Simulation summary

[r²SCAN] Sr3Au3Sn (C2/m): volume = 28.6 Å³/atom
[r²SCAN] RaGeF6 (R-3, #148): volume = 14.4 Å³/atom
[r²SCAN+rVV10] TaNbCS2 (P3m1, #156): volume = 16.1 Å³/atom
[r²SCAN] NbNi14Sn (P4/mmm, #123): volume = 11.4 Å³/atom
[r²SCAN+rVV10] Ba6N3I2Cl (P-3m1, #164): volume = 29.9 Å³/atom
[r²SCAN+rVV10] C10H12MnN6O2Se2 (P2_1/c, #14): volume = 12.1 Å³/atom
[r²SCAN] BaMg2NiZn (P4/mmm, #123): volume = 23.9 Å³/atom
[r²SCAN+rVV10] KInP (C2/m, #12): volume = 28.6 Å³/atom
[r²SCAN+rVV10] C12H16N2O6S2 (P2_1/c, #14): volume = 9.8 Å³/atom
[r²SCAN] MnCoSb (Fm-3m, #225): volume = 16.6 Å³/atom
[r²SCAN] Ni6CuAl3 (P2_1/m, #11): volume = 11.3 Å³/atom
[r²SCAN] Ba2La2ZnW2O12 (R-3, #148): volume = 13.5 Å³/atom
[r²SCAN] Zr5Nb (P-62m, #189): volume = 22.5 Å³/atom
[r²SCAN+rVV10] CoTe2I (P-1, #2): volume = 26.1 Å³/atom
[r²SCAN+rVV10] C6H20FeN14O8 (P-1): volume = 9.1 Å³/atom; vs expt.: volume 9.62 Å³/atom (120 K, diffraction)
[r²SCAN] LaAc4N5 (I4, #79): volume = 20.9 Å³/atom